Crystal; Symmetry; System; Theory; Remark; Result; measured
Ge1 Hf1 N1 Zr1; P-6m2, no. 187; in the unit cell of HfZrSnN; r²SCAN; -; density of states within about 0.2 eV of the Fermi energy 0.385 states/eV per atom; -
Ba1 Ga2 In2; I4/mmm, no. 139; (110) in-plane biaxial strain of +3.6%; HSE; -; "density of states within about 0.2 eV of the Fermi energy 0.240 states/eV per atom; strain energy 17.93 meV per atom; half-trace of the in-plane stress tensor (compression negative) 2.876 GPa"; -
C3 Ge1 Si4; P-43m, no. 215; (001)-plane biaxial strain: +3%, cell clamped out of plane; r²SCAN; doubtful: the k-mesh, or the interpolation on it, may be too coarse; density of states within about 0.2 eV of the Fermi energy 0.093 states/eV per atom; -
rhombohedral LaCuO3; -; -; OFR2; -; density of states within about 0.2 eV of the Fermi energy 0.273 states/eV per atom; -
hcp cadmium; -; at a pressure of 6 GPa; optB86b-vdW; doubtful: the k-mesh, or the interpolation on it, may be too coarse; "density of states within about 0.2 eV of the Fermi energy 0.319 states/eV per atom; average band velocity magnitude at EF 11.38 10⁵ m/s; isotropically averaged Drude plasma energy 8.726 eV; ħω_p,ab 7.866 eV; Drude plasma frequency for light polarized along c 10.23 eV; orientationally averaged ρλ figure of merit 9.195 10⁻¹⁶ Ω m²"; -
Bi4 Ge1 Mg2 Pb1; I-4, no. 82; -; r2SCAN+D3(BJ); -; density of states within about 0.2 eV of the Fermi energy 0.049 states/eV per atom; -
Hg1 Mn4 S2 Te3; R3m, no. 160; in the unit cell of HgZn4S2Te3; r2SCAN+rVV10; -; "density of states within about 0.2 eV of the Fermi energy 0.201 states/eV per atom; spin polarisation in the vicinity of the Fermi level -67.49 %; maximum local spin moment 4.481 μ_B"; -
Mn3PtN antiperovskite; -; in the unit cell of Mn3CuN; HSE; -; "density of states within about 0.2 eV of the Fermi energy 0.532 states/eV per atom; spin polarisation in the vicinity of the Fermi level -69.96 %; maximum local spin moment 3.716 μ_B"; -
Hf1 Mo1 Si1; P-62m, no. 189; -; GGA-PBEsol; -; "density of states within about 0.2 eV of the Fermi energy 1.031 states/eV per atom; Voigt–Reuss–Hill shear modulus 95.29 GPa; aggregate Young's modulus Y (VRH) 246.0 GPa; C11 321.5 GPa; C12 131.3 GPa; C13 149.8 GPa"; -
Ni4 Pt1; I4/m, no. 87; under uniaxial strain of -3% in the [110] direction; GGA-PBEsol; -; "density of states within about 0.2 eV of the Fermi energy 1.474 states/eV per atom; spin polarisation in the vicinity of the Fermi level -71.86 %; maximum local spin moment 0.673 μ_B; strain energy 7.431 meV per atom; uniaxial stress (tension positive) -6.890 GPa"; -
Hf3 Te2; I4/mmm, no. 139; (001) in-plane biaxial strain of +1.5%; r2SCAN-L; -; density of states within about 0.2 eV of the Fermi energy 0.509 states/eV per atom; -
NbPt2Cu; Pmmm; on the lattice of WPt2Cu; GGA-PBEsol; -; "density of states within about 0.2 eV of the Fermi energy 0.524 states/eV per atom; average band velocity magnitude at EF 5.771 10⁵ m/s"; -
RuCuIr2; Fm-3m; -; r2SCAN+SOC; -; "density of states within about 0.2 eV of the Fermi energy 0.688 states/eV per atom; maximum local spin moment 1.736 μ_B; maximum absolute local orbital moment 0.113 μ_B"; -
Cu1 Pd1 Zr2; P4/mmm, no. 123; -; PBEsol+SOC; -; density of states within about 0.2 eV of the Fermi energy 1.104 states/eV per atom; -
L12 TiPd3; -; (111) in-plane biaxial strain of +0.75%; r²SCAN; doubtful: the average over energy may be far from the value at the Fermi level itself, and can even change the other way; density of states within about 0.2 eV of the Fermi energy 0.526 states/eV per atom; -
H6 In1 Y1; R-3m, no. 166; -; rSCAN; -; density of states within about 0.2 eV of the Fermi energy 0.113 states/eV per atom; -
Ni2 Pt3 Ru1; P3m1, no. 156; in the unit cell of RuCo3Ni2; LAK; -; "density of states within about 0.2 eV of the Fermi energy 0.801 states/eV per atom; spin polarisation in the vicinity of the Fermi level -29.08 %; maximum local spin moment 0.950 μ_B"; -
Ga1 Ge3 Ni4; Im-3m, no. 229; -; mBEEF; -; density of states within about 0.2 eV of the Fermi energy 0.366 states/eV per atom; -
Ba2 Ir1 N1 Zn1; P4/mmm, no. 123; under uniaxial strain of -1% in the [110] direction; HSE; -; "density of states within about 0.2 eV of the Fermi energy 0.421 states/eV per atom; strain energy 0.218 meV per atom; uniaxial stress (tension positive) -0.375 GPa"; -
WSi2C3; Imm2; +0.75% uniaxial strain along [001]; rSCAN; -; density of states within about 0.2 eV of the Fermi energy 0.373 states/eV per atom; -
Ni5 Ta1; Cmmm, no. 65; (001)-plane biaxial strain: -2.25%, cell clamped out of plane; GGA-PBEsol; -; "density of states within about 0.2 eV of the Fermi energy 0.760 states/eV per atom; strain energy 20.13 meV per atom; half-trace of the in-plane stress tensor (compression negative) -13.32 GPa"; -
iridium; -; -; r²SCAN; -; "density of states within about 0.2 eV of the Fermi energy 0.890 states/eV per atom; average band velocity magnitude at EF 8.088 10⁵ m/s; isotropically averaged Drude plasma energy 10.78 eV; orientationally averaged ρλ figure of merit 3.740 10⁻¹⁶ Ω m²"; Ir (Fm-3m): product of resistivity and mean free path 3.8 10⁻¹⁶ Ω m² (film, 295 K, by Fuchs' model, Fuchs-Sondheimer fit of resistivity against thickness)
Nb1 Ni4; I4/m, no. 87; -; WC; -; density of states within about 0.2 eV of the Fermi energy 1.190 states/eV per atom; -
Nb1 Rh1; Pm-3m, no. 221; -; GGA-PBEsol; -; "density of states within about 0.2 eV of the Fermi energy 1.701 states/eV per atom; average band velocity magnitude at EF 4.064 10⁵ m/s"; -